First-principles data

TiCu2 [Cmcm]
functional: GGA-PBEsol
electronic DOS in a window of about ±0.2 eV centered on the Fermi energy: 0.556 states/eV per atom

PtS, thin film exposing the (101) face, about 9 Å thick, with Se for the outermost S
functional: HSE06@PBE
computed VBM–CBM gap: 0.94 eV

MgO, (001) film, about 8 Å thick, with Zn for the outermost Mg
functional: HSE06@PBE
ionization potential (IP): 6.35 eV

SrRuO3 [I4/mcm]
functional: GGA-PBE
average volume per atom: 12.4 Å³/atom
expt.: SrRuO3 (Pnma): volume 12.08 Å³/atom (diffraction)

Si2CGe(11-20) [R3m], 7.0 Å film
functional: GGA-PBEsol
γ_surf: 1.22 J/m2

NbMoS4 [Pmma]
functional: PBE+D2
computed VBM–CBM gap: 0.00 eV

CdB2HfO6 [R-3], bismuth on the cadmium site, 1 in 4
functional: mBJ
computed maximum gap around the Fermi energy: 5.592 eV
computed highest occupied to lowest unoccupied eigenvalue gap: 0.000 eV

BiTaSe4 [Cm]
functional: GGA-PBE
computed VBM–CBM gap: 0.00 eV

tetragonal rutile SnO2
functional: GGA-PBEsol
unit-cell parameter a: 4.773 angstrom
lattice parameter c: 3.217 angstrom
crystal density: 6.830 g/cm³
⟨d_NN⟩: 2.067 angstrom
minimum distance between any two atoms: 2.067 angstrom
expt.: a = 4.736, c = 3.185 Å (rutile), density 6.95 g/cm³ (cassiterite, single crystal)

VNbO4(100) [Imm2], 3.9 Å film
functional: HSE06+D3(BJ)
maximum site-projected spin moment: 1.317 Bohr magnetons

Ni, thin film exposing the (11-20) face, about 8 Å thick, with Fe for the outermost Ni
functional: LDA
computed VBM–CBM gap: 0.00 eV

InAu7O4 [C2/m], neutral H interstitial, 36-atom cell, from the pure elements
functional: GGA-PBE
energy of formation: 0.70 eV

SnF2(001) [P4_12_12], 10.6 Å film
functional: LDA
ionization potential (IP): 5.66 eV

CdZnO2(11-20) [R3m], 6.9 Å film
functional: PW91
ionization potential (IP): 5.80 eV

Mg2ZnSiO5 [Cmme]
functional: rigid-ion Morse (force field)
remark: doubtful: the cell and its end members may not have kept one structure
E_mix (ref. Zn3SiO5 and Mg3SiO5, both P4/nmm): 7.258 meV per atom

MoSe2, free-standing 2D crystal
functional: WC
ionization potential (IP): 5.45 eV